Simulation summary

Ge6SnSe8 (R-3) was studied in DFT-LDA, where its theoretical band gap equals 0.37 eV. MnFe2 (Cmcm) was studied in PBEsol+DMFT, where its theoretical band gap equals 0.00 eV. Ti3ZrBi2P2 (P-6m2) (P3m1 configuration, 23% heteroatomic pairs) was studied in r2SCAN-L, where its theoretical band gap equals 0.00 eV. V5RuGe2 (P-4m2) (uniaxial strain ε = -2.4% along [100]) was studied in r²SCAN, where its theoretical band gap equals 0.00 eV. Sc4PtNi2Ge (R-3m) was studied in r²SCAN, where its theoretical band gap equals 0.00 eV. Zn2AlNS2 (Cmc21) was studied in HSE, where its theoretical band gap equals 3.66 eV. Within r²SCAN, CuVO3 (Im-3) (ε_biax = -3% in the (001) plane, all other strains zero) is found to have a theoretical band gap of 0.00 eV. Fe3Sn (Pm-3n) was studied in HSE, where its theoretical band gap equals 0.00 eV. Within HSE, Cd4MgHgSe4Te2 (Pmm2) (at p = 3 GPa) is found to have a theoretical band gap of 1.26 eV. Ba3PbO4 (Cmmm) was studied in TPSS, where its theoretical band gap equals 2.24 eV. Within HSE, Mg3CdHf4Co6 (Pm) is found to have a theoretical band gap of 0.00 eV. CsMgBiBr6 (P-31c) was studied in PBEsol+D3(BJ), where its theoretical band gap equals 3.47 eV. As measured, unstrained PdS (P42/m) has an optical gap of 1.6 eV (at an unstated temperature). vysotskite (PdS) (+2.4% axial strain along [100] at fixed cross-section) was studied in HSE, where its theoretical band gap equals 0.85 eV. Hf2Ni3Si4 (P-3m1) was studied in M06-SX, where its theoretical band gap equals 0.00 eV. Measurements on unstrained Cs2TeBr6 (Fm-3m) find an optical gap of 2.68 eV (powder, UV-visible absorption). Within GGA-PBEsol, vacancy-ordered double perovskite Cs2TeBr6 (Fm-3m) (+1.5% uniaxial strain along [001], other dimensions held) is found to have a theoretical band gap of 1.93 eV. MoPt4Ni3 (I4/mmm) (at p = 3 GPa) was studied in r²SCAN, where its theoretical band gap equals 0.00 eV. RbPdAu3C6N6 (P312) (same cell size and shape as KPdAu3C6N6) was studied in vdW-DF2, where its theoretical band gap equals 0.00 eV. Re3Ir (Pm-3m) (same cell size and shape as Mn3Ir) was studied in HSE, where its theoretical band gap equals 0.00 eV. Within HSE, LaRuMnSi2 (I-4m2) is found to have a theoretical band gap of 0.00 eV. Within r2SCAN+rVV10, PtPdCo6Si4 (Pm) is found to have a theoretical band gap of 0.00 eV. Within HSE, Ni2Ru7 (Immm) is found to have a theoretical band gap of 0.00 eV. Within r2SCAN+rVV10, V3GeSi5 (I4mm) is found to have a theoretical band gap of 0.00 eV. Within BLYP, In6P3AsSb2 (P3m1) is found to have a theoretical band gap of 0.00 eV. V6Cr5In (Immm) (same cell size and shape as V6Cr5Al) was studied in r²SCAN, where its theoretical band gap equals 0.00 eV. Experiment gives Ti (P63/mmc) a band gap of 0 eV (a metal, no gap). omega-Ti was studied in HSE, where its theoretical band gap equals 0.00 eV. Within HSE, Hf2Nb3AlN6 (Amm2) is found to have a theoretical band gap of 0.00 eV. CH3Cl3Sn (Pnma) was studied in HSE06+D3(BJ), where its theoretical band gap equals 5.16 eV. As measured, unstrained CdSiP2 (chalcopyrite, I-42d) has a band gap of 2.2 eV (298 K). Within OFR2, chalcopyrite CdSiP2 ((001) in-plane biaxial strain of +1.5%) is found to have a theoretical band gap of 1.28 eV. Within r²SCAN, PdRu8 (I4/mmm) is found to have a theoretical band gap of 0.00 eV. LiYBr4 (P2/m) (+2% uniaxial strain along [010], other dimensions held) was studied in HSE06+D3, where its theoretical band gap equals 4.38 eV. Within optB86b-vdW, Ba3Ta2O3S4 (P6_3) is found to have a theoretical band gap of 0.00 eV. CdZrN2 (P3m1) was studied in HSE, where its theoretical band gap equals 2.41 eV.